DFT results

Crystal; Symmetry; Case; Functional; Remark; Electron band mass [mₑ]; expt.
AlBN2; #115; +2% biaxial strain in the (110) plane, other dimensions held; GGA-PBE; -; 0.42; -
hexagonal H2CdO2; -; -2.4% biaxial strain in the (0001) plane, other dimensions held; DFT-LDA; -; 0.31; -
ordered Cs0.25Na0.75Cl; #221; -; DFT-LDA; -; 0.41; -
ordered Ga0.75Al0.25N; #121; -; GGA-PBEsol; -; 0.21; -
B1 RbCl; -; -; GGA-PBEsol; -; 0.42; electron mass 1.038 m_e (polaron mass, low temperature, cyclotron resonance)
ordered Sc0.5Ga0.5N; #166; at 4 GPa; DFT-LDA; -; 0.49; -
NaNCO; #160; at 5 GPa; PW91; -; 0.63; -
ZnTe; #216; -0.5% biaxial strain in the (001) plane; GGA-PBEsol; -; 0.09; unstrained ZnTe (cubic (Td), F-43m): electron mass 0.12 m_e (single crystal)
YAlN2; P3m1; -; DFT-LDA; -; 0.26; -
wurtzite ZnS; -; -3% uniaxial strain along [0001]; vdW-DF; -; 0.17; unstrained ZnS (P63mc): electron mass 0.28 m_e (experimental value quoted from Madelung's 1992 compilation)
rock salt SrS; -; +3.6% biaxial strain in the (001) plane, other dimensions held; GGA-PBE; doubtful; 0.44; -
Sr2ZnN2; #139; +1.5% biaxial strain in the (001) plane; GGA-PBEsol; -; 0.32; -
B2NP; #122; +1.5% biaxial strain in the (110) plane, other dimensions held; vdW-DF-C09; -; 0.34; -
rock salt CsF; #225; -3% biaxial strain in the (001) plane; GGA-PBEsol; doubtful; 0.39; -
Al2PAs; P-4m2; +2% biaxial strain in the (001) plane; GGA-PBEsol; doubtful; 0.28; -
wurtzite InP; P63mc; -; GGA-PBEsol; -; 0.05; InP (P63mc): electron mass 0.078 m_e (nanostructure, along c, magneto-photoluminescence up to 29 T)
beta-SrCN2; -; +1.6% biaxial strain in the (0001) plane, other dimensions held; GGA-PBEsol; -; 0.59; -
GaB2N2P; #119; +2.4% biaxial strain in the (001) plane; r²SCAN; doubtful; 0.42; -
cubic K3Bi; #225; -; r2SCAN+D3(BJ); -; 0.11; -
ScF3; Pm-3m; -; GGA-PBEsol; doubtful; 1.55; -
BN; F-43m; +2.4% uniaxial strain along [110]; GGA-PBEsol; -; 0.38; -
K2S; Fm-3m; -; GGA-PBEsol; -; 0.35; -
sphalerite-type CdSe; -; +2.4% biaxial strain in the (111) plane; PBEsol+D3(BJ); -; 0.04; CdSe (F-43m): electron mass 0.119 m_e (film, doped, 10.5 nm, 4.2 K, cyclotron resonance)
rutile SnO2; #136; -; mBJ; -; 0.26; electron mass 0.3 m_e (density-of-states)